First-principles data

* tetragonal W$_2$Al (space group I4/mmm, #139): MACE-MPA-0 (machine-learned potential) (remark: without LO-TO splitting) highest phonon wavenumber at q = 0 (without LO–TO splitting) 312 cm-1
* tetragonal PdO: DFT-r2SCAN VRH shear modulus G 36.44 GPa, modulus of elasticity (Hill average) 102.4 GPa, stiffness matrix element C11 247.4 GPa, stiffness matrix element C12 99.24 GPa, stiffness matrix element C13 163.2 GPa, stiffness matrix element C33 352.8 GPa
* orthorhombic Mg$_2$SO (space group Cmmm, #65): DFT-r2SCAN average volume per atom 17.3 Å³/atom
* hexagonal HfZrCSb (space group P6$_3$mc, #186): DFT (LDA) average volume per atom 16.9 Å³/atom
* tetragonal Rb$_2$CsNbS$_4$ (space group I$\bar{4}$2m, #121): SG4 computed bandgap energy 2.58 eV
* MgInAlTe4 (space group I-4), +2% uniaxial strain along [100]: r²SCAN+SOC E$_{strain}$ 1.087 meV/atom, axial stress under uniaxial loading (tensile positive) 0.518 GPa
* rhombohedral Al$_8$Sb$_5$As$_3$ (space group R3, #146): r²SCAN+D4 formation energy from the elements -0.21 eV/atom
* tetragonal MgS (space group P4$_2$/mnm, #136): DFT (LDA) static dielectric constant 6.4 [lab value: MgS (rock salt, Fm-3m): static permittivity = 11]
* cubic AlAs, +1.5% biaxial strain in the (001) plane: DFT-PBEsol (remark: without LO-TO splitting) highest phonon wavenumber at q = 0 (without LO–TO splitting) 348 cm-1 [lab value: unstrained AlAs (zinc blende, F-43m): highest zone-centre phonon = 363 cm⁻¹ (Raman)]
* beta1-Ni$_3$Si: DFT-HSE06 average volume per atom 10.4 Å³/atom
* monoclinic K$_2$HOCl (space group P2$_1$/m, #11): DFT-PBEsol average volume per atom 20.5 Å³/atom
* Ti2MoRu (space group Fm-3m): DFT-r2SCAN average volume per atom 15.0 Å³/atom